Simulation summary

When TiO2 (P42/mnm) is measured, the ionisation energy is 7.36 eV (single crystal, (001) face, photoelectron spectroscopy). At the RPBE level, the (100) rutile TiO$_{2}$ surface (P4$_{2}$/mnm) (4.6 Å thick layer) shows an ionisation energy of 7.84 eV.
According to SCAN, the (110) cubic AlAs surface (10.1 Å thick layer) (remark: doubtful: it includes the strain energy of another functional's geometry) has an E$_{surf}$ of 0.88 J/m².
According to r²SCAN, Ge$_{5}$STe$_{4}$ (Cm) has a calculated electronic band gap of 0.37 eV.
At the PW91 level, intermetallic TiMo (Cmmm) shows a calculated electronic band gap of 0.00 eV.
As measured, LaMnSi2 (Cmcm) has a saturation moment per atom of 0.45 μB (powder, 4.2 K, magnetisation extrapolated to infinite field). According to LDA, LaMnSi$_{2}$ (lanthanum manganese silicide) (Cmcm) has a magnetic moment per atom of 0.43 μ_B/atom.
According to SevenNet-l3i5 (machine-learned potential), a neutral In vacancy in chalcopyrite AgInSe2 (I-42d) (32-atom cell, from the pure elements) has a ΔE$_{f}$ of 3.34 eV.
At the r²SCAN level, the (100) face of YSc$_{5}$N$_{6}$ (yttrium scandium nitride) (C2/m) (9.6 Å thick layer) shows an electron affinity χ of 2.79 eV.
According to LDA, BaSrTi$_{2}$O$_{6}$ (barium strontium titanium oxide) (Fm-3m) (remark: doubtful: the cell and its end members may not have kept one structure) has a mixing energy relative to SrTiO$_{3}$ and BaTiO$_{3}$ in the I4/mcm structure of 8.557 meV/atom.
According to PBE, Al$_{2}$Ga$_{2}$NAs$_{3}$ (Cm) has an average distance from As to its 4 nearest neighbors of 2.474 Å.
At the PET-OMat-S (machine-learned potential) level, Ba substituting for Y in LaYO$_{3}$ (lanthanum yttrium oxide) (R32) (1 of 6 replaced) shows an energy of substitution of 4.00 eV.
According to PBE, Na substituting for Ti in intermetallic TiAl$_{3}$ (C2/m) (1 of 8 replaced) has an energy of substitution of 2.50 eV.
According to HSE06@PBE, a nanosheet of PtSnS$_{2}$Se$_{2}$ (P2/m) (2-layer stack) has a calculated electronic band gap of 1.56 eV.
According to WC, Ni$_{3}$PtGeSi$_{3}$ (Pm) has a density of states within about 0.4 eV of the Fermi energy of 0.304 states/eV per atom.
At the PBE level, RuFeCl6 (R3) shows a largest local magnetic moment (spin contribution) of 3.806 μB.
According to HSE06@PBE, RbReN2F2 (C2/c) has a calculated electronic band gap of 2.10 eV.
At the PBE0@PBE level, Hg2P3Cl (C2/c) shows a calculated electronic band gap of 2.31 eV.
According to PBE+D3(BJ), F substituting for S in MoWO$_{2}$S$_{2}$ (P-6m2) (1 of 8 replaced) (remark: doubtful: the average over energy may be far from the value at the Fermi level itself, and can even change the other way) has a density of states within about 0.4 eV of the Fermi energy of 0.155 states/eV per atom.
According to r²SCAN, a neutral vacancy on the Pt sublattice in intermetallic MnPt$_{2}$Ni$_{9}$ (P2/m) (24-atom supercell, elemental reference states) (remark: doubtful: it includes the strain energy of another functional's geometry) has a ΔE$_{f}$ of 1.95 eV.
According to HSE06, a nanosheet of 6R-PbI$_{2}$ (4-layer stack) has an ionisation energy of 6.66 eV.
According to PBEsol, the (100) face of Au$_{2}$SnTe$_{3}$ (gold tin telluride) (Imm2) (4.6 Å thick layer) has a density of states within about 0.2 eV of the Fermi energy of 0.319 states/eV per atom.
Measurements on bulk RbF (NaCl structure, Fm-3m) find a band gap of 10.3 eV. According to HSE06@PBE, the (001) B1 RbF surface (8.6 Å thick layer) has a calculated direct band gap of 6.851 eV.
According to MACE-MPA-0 (machine-learned potential), a sheet of As2Sb2SeTe5 has an E$_{form}$ of -0.09 eV atom⁻¹.
According to LDA, Sb substituting for S (3-fold site) in a sheet of Bi2S3 (1 in 18) (remark: doubtful) has an electron affinity χ of 5.25 eV.
At the PBEsol level, the (100) surface of C54 TiGe2 (Fddd) (3.8 Å film) shows a density of states within about 0.2 eV of the Fermi energy of 0.673 states/eV per atom.